| compound | space group | system | method | remark | result | experiment |
|---|---|---|---|---|---|---|
| orthorhombic Li₂MgGeSe₄ | No. 31 | - | r2SCAN+rVV10 | - | average volume per atom 23.9 Å3/atom | - |
| orthorhombic La₅P₄Se | No. 71 | - | r2SCAN+rVV10 | - | formation energy from the elements -1.96 eV/atom | - |
| sodium-doped SnS containing 50 mol% SnSe, with a dopant concentration of 10^16.4 cm⁻³, grown at 400 °C and anion share 1 | - | - | VASP (PBEsol with hybrid band edges) | - | base-10 logarithm of the hole concentration per cm³ 18.70; log₁₀ of the solubility C_sol in cm⁻³ 19.90; solute supersaturation Δμ -0.644 eV | - |
| trigonal lithium hafnium chloride | No. 162 | - | HSE06 hybrid DFT | - | calculated bandgap energy 5.09 eV | - |
| tetragonal ScNi₂Si₂ | No. 139 | - | r2SCAN meta-GGA | - | average volume per atom 13.7 Å3/atom | - |
| triclinic Tl₂BiCu₃Se₄ | No. 2 | - | HSE06 hybrid DFT | - | calculated smallest direct gap 0.87 eV | - |
| tetragonal CaRuSiH | No. 129 | (001) face | r2SCAN+rVV10 | - | γ_surf 1.35 J/m² | - |
| monoclinic NaBaThF₇ | No. 11 | - | DFT-LDA | - | average volume per atom 14.1 Å3/atom | - |
| orthorhombic copper dichromate | No. 63 | - | r2SCAN+U | - | maximum local moment m_max 0.66 Bohr magnetons; net magnetization 0.00 T; energy advantage of parallel spin alignment over the best alternative arrangement -1 meV per magnetic atom | - |
| GaSe, doped with 10^18.3 cm⁻³ Cd, grown at 900 °C with anion share 1 | - | - | HSE06 defect energies in mass-action equilibrium | - | base-10 logarithm of the hole concentration per cm³ 16.53; log10 of the compensating charge density in e/cm³ 16.38 | - |
| tetragonal lanthanum aluminum germanide | No. 109 | - | DFT (PBE) | - | average volume per atom 23.7 Å3/atom | volume 23.23 Å³/atom (diffraction) |
| Os3Ag/Os(0001) at +1% strain, 300 °C, 1000 Pa | - | - | Our DFT code (PBE) | counted from water less hydrogen | O adsorbate energy -0.63 eV | - |